{"formula": "Tl2FeAuCl6", "sg": "I4/mmm", "xc": "r²SCAN+U+rVV10", "energy of formation [eV/atom]": -0.90}
{"formula": "SbSeI", "sg": "R-3m", "experiment": "SbSeI (Pnma): formation enthalpy = -77.31 kJ/mol (powder, 298 K, electromotive force)", "xc": "rev-vdW-DF2", "energy of formation [eV/atom]": -0.29}
{"formula": "neptunium palladium silicide NpPd3Si2", "sg": "Imma", "xc": "PBE", "energy of formation [eV/atom]": -0.52}
{"formula": "SrRh intermetallic", "sg": "Pm-3m", "xc": "PBE", "energy of formation [eV/atom]": 0.01}